Crystal	Space group	System	Method	Remark	Result	measured
high quartz (SiO$_2$)	-	(0001) biaxial strain, ε = -1.6%	r²SCAN	-	average volume per atom 13.5 A^3/atom	unstrained SiO2 (P6222): volume 13.23 Å³/atom (diffraction)
TiMo3CN3	P3m1	-2.25% biaxial strain in the (11-20) plane, other dimensions held	r²SCAN	-	avg. NN distance r$_{NN}$ 2.113 Å; shortest C–X distance (X in the first shell) 2.117 Å; longest C–X distance (X = first-shell neighbor) 2.165 Å	-
defect chalcopyrite In$_2$HgSe$_4$	-	(001) biaxial strain, ε = -1.5%	GGA-PBE	-	m$_e$* 0.08 m0	-
VWN2	Pmn21	+3% biaxial strain in the (001) plane	GGA-PBEsol	-	calculated electronic band gap 0.00 eV	-
AlInNSb	P3m1	[0001] axis strained by +2%, remaining dimensions unchanged	DFT-LDA	without LO-TO splitting	maximum zone-center phonon frequency (no LO-TO splitting) 647 1/cm	-
iron pyrite (FeS$_2$)	-	-	GW (G0W0@PBEsol)	doubtful: the step to a band edge, which was taken from another method's bands, may not hold here	calculated electronic band gap 0.00 eV	-
AlBN$_2$	Pmm2	at 6 GPa	r²SCAN	-	m$_e$* 0.62 m0	-
NaHgSb	P63/mmc	-	GGA-PBE	-	G$_H$ 8.40 GPa; Hill-averaged Young's modulus 22.45 GPa; C$_{11}$ 69.89 GPa; C$_{12}$ 45.51 GPa; C$_{13}$ 8.11 GPa; C$_{33}$ 15.88 GPa	-
CdTlMg$_{10}$	C2	-	revTPSS	-	DOS within ~0.4 eV of E$_F$ 0.378 states/eV per atom	-
CuYTe$_2$	P3m1	(10-10) biaxial strain, ε = +2.4%	PBE0	-	calculated direct gap E$_g$,dir 2.687 eV	-
PbCuO$_2$	-	isolated sheet	GGA-PBE	-	formation energy -0.71 eV/atom	-
vacancy-ordered double perovskite SnCs$_2$I$_6$	-	-	PET-OMAD-S (machine-learned potential)	without LO-TO splitting	maximum zone-center phonon frequency (no LO-TO splitting) 160 1/cm	-
ZnCaO$_2$	P3m1	-	DFT-LDA	-	calculated direct gap E$_g$,dir 1.689 eV	-
OsMn$_2$ScB$_4$	Cmcm	-	GGA-PBE	-	magnetic moment 0.00 μB per atom	-
NbRuSr$_2$O$_6$	I4/m	-	HSE	-	magnetic moment 0.10 μB per atom	-
Ti$_5$Te$_2$Se$_2$	C2/m	(100) biaxial strain, ε = -2.4%	GGA-PBEsol	-	unit cell dimension a 13.79 Å; length of lattice vector b 3.454 Å; lattice parameter c 9.319 Å; ρ$_{calc}$ 6.558 g/cm³; avg. NN distance r$_{NN}$ 2.599 Å; shortest Te–X distance (X in the first shell) 2.740 Å	-
Zn$_3$Hg$_2$S$_4$Se	R3m	-	Stillinger-Weber (force field)	without LO-TO splitting	maximum zone-center phonon frequency (no LO-TO splitting) 451 1/cm	-
GaIn$_3$N$_4$	Pm	under uniaxial strain of +1% in the [010] direction	GGA-PBEsol	-	average volume per atom 14.4 A^3/atom	-
Sn$_2$HgPb$_2$Te$_5$	P4mm	at 4 GPa	r2SCAN+rVV10	-	calculated electronic band gap 0.00 eV	-
vacancy-ordered double perovskite PdRb$_2$I$_6$	-	under uniaxial strain of +3% in the [111] direction	GGA-PBEsol	-	calculated electronic band gap 0.00 eV	-
Ga$_6$RbCs	Cm	[010]–[100] shear strain: +3.6%	GGA-PBEsol	-	avg. NN distance r$_{NN}$ 2.805 Å; shortest Rb–X distance (X in the first shell) 3.541 Å; longest Rb–X distance (X = first-shell neighbor) 4.201 Å	-
rutile TiO$_2$	P4$_2$/mnm	(110)-plane biaxial strain: +2.4%, cell clamped out of plane	GGA-PBE	-	avg. NN distance r$_{NN}$ 1.987 Å; shortest Ti–X distance (X in the first shell) 1.978 Å; longest Ti–X distance (X = first-shell neighbor) 2.067 Å	-
NbMoN2	P63/mmc	-	optB88-vdW	-	average volume per atom 10.6 A^3/atom	-
CrTi$_2$B$_2$	P4/mbm	-	GGA-PBE	-	ρ$_{calc}$ 5.254 g/cm³; avg. NN distance r$_{NN}$ 2.124 Å; unit cell dimension a 5.840 Å; lattice parameter c 3.139 Å; average distance from the Ti site to its 6 nearest neighbors 2.347 Å	-